Calculated properties

PBE0 run on GeSi5 (space group C2/m), -0.5% uniaxial strain along [001] (remark: doubtful: the k-points may have missed a band edge, or a crossing of bands) finished: computed band gap = 1.6 eV
PBE+D3(BJ) run on In2B4N3P3 (space group Amm2), at 4 GPa finished: computed band gap = 0.2 eV
rev-vdW-DF2 run on CrTeO6 (space group P4mm) finished: computed band gap = 0.0 eV
B3LYP run on AlN (aluminum nitride) (space group Fm-3m), -1% uniaxial strain along [111] finished: computed band gap = 6.3 eV [lab value: unstrained AlN (phase not stated): band gap = 6.2 eV (298 K, second group's measurement, ±0.1 eV, optical absorption)]
HSE06 run on GeI2 (germanium diiodide) (space group P42/mnm), on the lattice of SnI2 finished: computed band gap = 2.1 eV [lab value: unstrained GeI2 (P-3m1): band gap = 2.59 eV (optical measurement)]
PBE run on ordered SnS0.5Se1.5 (space group P-3m1) finished: computed band gap = 0.5 eV
HSE03 run on ordered Hf0.75Zr0.25Se2, 2D form, +6% uniaxial strain along a shortest lattice vector, other dimensions held finished: computed band gap = 1.3 eV
PBE+D3(BJ) run on Sn3GeSi2N8 (space group Pm) finished: computed band gap = 1.4 eV
PBEsol run on ordered Ge0.25Si0.75O2 (space group C2), -0.8% uniaxial strain along [010] finished: computed band gap = 4.6 eV
PBE run on Cu6AgCo (space group P4/mmm), -1% biaxial strain in the (001) plane finished: computed band gap = 0.0 eV
GLLB-SC run on ordered Hf0.75Zr0.25O2 (space group Amm2), -1% uniaxial strain along [001] finished: computed band gap = 7.6 eV
HSE06@PBE run on Sb2As2Se3Te3 (space group Pm), +1.2% uniaxial strain along [100] finished: computed band gap = 0.4 eV
LDA run on GeBi2Se2Te2 (space group R3m) finished: computed band gap = 0.2 eV
AM05+U run on Pb2HfSnO6 (space group P4/mmm) finished: computed band gap = 2.5 eV
HSE06@PBE run on tetragonal germania, +2.25% shear strain between [110] and [001] finished: computed band gap = 3.4 eV [lab value: unstrained GeO2 (rutile, P42/mnm): band gap = 4.68 eV (10 K, optical absorption)]
rev-vdW-DF2 run on BiBr (bismuth monobromide) (space group C2/m), on the lattice of BiI finished: computed band gap = 0.5 eV
mBJ run on Ti2PbBaO6 (space group Amm2) finished: computed band gap = 3.0 eV
PBE run on ordered Ga0.375Al0.625As (space group P3m1), -2.4% biaxial strain in the (11-20) plane finished: computed band gap = 0.7 eV
PBEsol+D3 run on rock-salt cesium fluoride, +3% biaxial strain in the (001) plane, other dimensions held finished: computed band gap = 5.2 eV [lab value: unstrained CsF (Fm-3m): band gap = 10.0 eV]
PBE0 run on YBaPI2 (space group P-6m2), at 6 GPa finished: computed band gap = 1.6 eV
AM05 run on Ga2La (space group P6/mmm) finished: computed band gap = 0.0 eV [lab value: band gap = 0 eV (a metal, no gap)]
PBEsol run on TaSbO5 (space group Pmc21) finished: computed band gap = 0.2 eV
HSE06@PBE run on BaNCSCl (space group P21/m) finished: computed band gap = 5.3 eV
HSEsol run on AlYN2 (space group P3m1), on the lattice of InAlN2 finished: computed band gap = 3.0 eV
HSE06@PBE run on GeSiN2O (space group Cm), -3% uniaxial strain along [100], other dimensions held finished: computed band gap = 5.1 eV
HSE03 run on Mo2VTaSe8, 2D form finished: computed band gap = 0.0 eV
HSE06@PBE run on ice VIII (water), -0.5% biaxial strain in the (001) plane finished: computed band gap = 7.3 eV [lab value: unstrained H2O (ice, P63/mmc): optical gap = 7.4 eV (ultraviolet absorption edge)]
GLLB-SC run on InCu2ScO4 (space group P-3m1), -2% uniaxial strain along [1-100] finished: computed band gap = 2.0 eV
GW (G₀W₀@PBE) run on AuCNS (space group P63mc) finished: computed band gap = 1.9 eV
PBE run on ordered Ge0.25Si0.75 (space group P2/m), +2.4% biaxial strain in the (001) plane finished: computed band gap = 0.2 eV
rev-vdW-DF2 run on ZrTaSnSe6 (space group P3m1), +1% uniaxial strain along [11-20], other dimensions held finished: computed band gap = 0.0 eV
SCAN run on Na3Sb (sodium antimonide) (space group Pmm2), +1.6% uniaxial strain along [010] finished: computed band gap = 0.0 eV [lab value: Na3Sb (hexagonal, Na3As type, P63/mmc): band gap = 1.1 eV (n-type)]